Computed values

* ordered SnS₀.₂₅Se₀.₂₅Te₀.₅ (space group Cmmm, No. 65), at 1 gigapascals: DFT-r2SCAN lattice parameter a 8.679 angstrom, lattice constant b 12.25 angstrom, c 4.327 angstrom, mass density 6.070 g/cc, mean distance to the closest neighbouring atom 3.023 angstrom, min. Sn–1NN distance 2.962 angstrom
* SrIr2B2 (space group Fddd): DFT-r2SCAN lattice parameter a 6.067 angstrom, lattice constant b 9.436 angstrom, c 10.74 angstrom, mass density 10.66 g/cc, mean distance to the closest neighbouring atom 2.304 angstrom, min. B–1NN distance 2.110 angstrom [experiment: a = 6.027, b = 9.404, c = 10.723 Å (diffraction, on the paper's own axes)]
* NaTbS2 (space group R-3m): DFT-PBEsol lattice parameter a 3.956 angstrom, c 19.71 angstrom, mass density 4.589 g/cc, mean distance to the closest neighbouring atom 2.773 angstrom [experiment: a = 3.989, c = 19.87 Å (α-NaFeO2 type, X-ray diffraction)]
* ordered FeCo₂Al₀.₅Ga₀.₅ (space group P4/nmm, No. 129): DFT-r2SCAN lattice parameter a 4.003 angstrom, c 11.34 angstrom, mass density 8.119 g/cc, mean distance to the closest neighbouring atom 2.451 angstrom
* C8H26Al2N4 (space group P-1), at 6 GPa: r²SCAN+D3(BJ) lattice parameter a 5.543 angstrom, lattice constant b 6.231 angstrom, c 7.981 angstrom, mass density 1.509 g/cc, mean distance to the closest neighbouring atom 1.172 angstrom, min. Al–1NN distance 1.566 angstrom
* Kr (space group Im-3m): HSE06+D3 lattice parameter a 4.864 angstrom, mass density 2.418 g/cc, mean distance to the closest neighbouring atom 4.213 angstrom [experiment: Kr (fcc, Fm-3m): density = 3.09 g/cm³]
* Cu₈Ge (space group I4/mmm, No. 139), at 20 gigapascals: DFT-r2SCAN lattice parameter a 7.364 angstrom, c 3.560 angstrom, mass density 9.993 g/cc, mean distance to the closest neighbouring atom 2.442 angstrom, min. Ge–1NN distance 2.467 angstrom, maximum distance from Ge to its first-shell neighbors 2.495 angstrom
* Sr4Ir4Ga2SiGe (space group I4mm): DFT-r2SCAN lattice parameter a 6.047 angstrom, c 15.30 angstrom, mass density 8.067 g/cc, mean distance to the closest neighbouring atom 2.694 angstrom
* LaO₆SbTa (space group P312, No. 149): DFT-r2SCAN lattice parameter a 5.452 angstrom, c 5.081 angstrom, mass density 6.825 g/cc, mean distance to the closest neighbouring atom 2.069 angstrom
* S₆Sn₃Te₂Ti (space group P3m1, No. 156): r²SCAN+D3(BJ) lattice parameter a 3.694 angstrom, c 24.55 angstrom, mass density 4.874 g/cc, mean distance to the closest neighbouring atom 2.598 angstrom
* Cd₃Mg₄MnS₄Te₄ (space group Cm, No. 8), under uniaxial strain of +4.5% in the [010] direction: DFT-r2SCAN lattice parameter a 13.87 angstrom, lattice constant b 9.090 angstrom, c 10.04 angstrom, mass density 4.083 g/cc, mean distance to the closest neighbouring atom 2.567 angstrom, min. Mg–1NN distance 2.438 angstrom
* Ag₂AuSn₄ (space group C2/m, No. 12), (001) in-plane biaxial strain of +3%: DFT-r2SCAN lattice parameter a 13.63 angstrom, lattice constant b 4.563 angstrom, c 5.673 angstrom, mass density 8.745 g/cc, mean distance to the closest neighbouring atom 2.845 angstrom, min. Au–1NN distance 2.843 angstrom
* ordered Ga₀.₂₅Al₀.₇₅Sb₀.₂₅As₀.₇₅ (space group P3m1, No. 156), (0001) in-plane biaxial strain of +2.4%: DFT-HSE06 lattice parameter a 4.187 angstrom, c 13.36 angstrom, mass density 4.069 g/cc, mean distance to the closest neighbouring atom 2.500 angstrom, min. As–1NN distance 2.472 angstrom, maximum distance from As to its first-shell neighbors 2.539 angstrom
* C₁₆H₈F₆O₆S₂ (space group P1̄, No. 2), at 6 gigapascals: HSE06+D3 lattice parameter a 5.466 angstrom, lattice constant b 7.932 angstrom, c 9.065 angstrom, mass density 2.287 g/cc, mean distance to the closest neighbouring atom 1.244 angstrom, min. H–1NN distance 1.072 angstrom [experiment: C16H8F6O6S2 (P-1): a = 5.801, b = 8.592, c = 9.705 Å (single crystal, 100 K, single-crystal X-ray diffraction, on the paper's own axes)]
* Au₄Zn₃Zr₂ (space group C2/m, No. 12): DFT-r2SCAN lattice parameter a 8.262 angstrom, lattice constant b 4.529 angstrom, c 8.559 angstrom, mass density 12.27 g/cc, mean distance to the closest neighbouring atom 2.631 angstrom, conventional unit cell angle β 99.76 degrees
* ordered Si₁.₅Ge₀.₅C (space group Cmc2₁, No. 36), under uniaxial strain of -0.5% in the [100] direction: DFT-HSE06 lattice parameter a 9.965 angstrom, lattice constant b 5.769 angstrom, c 5.451 angstrom, mass density 3.834 g/cc, mean distance to the closest neighbouring atom 1.984 angstrom, min. C–1NN distance 1.914 angstrom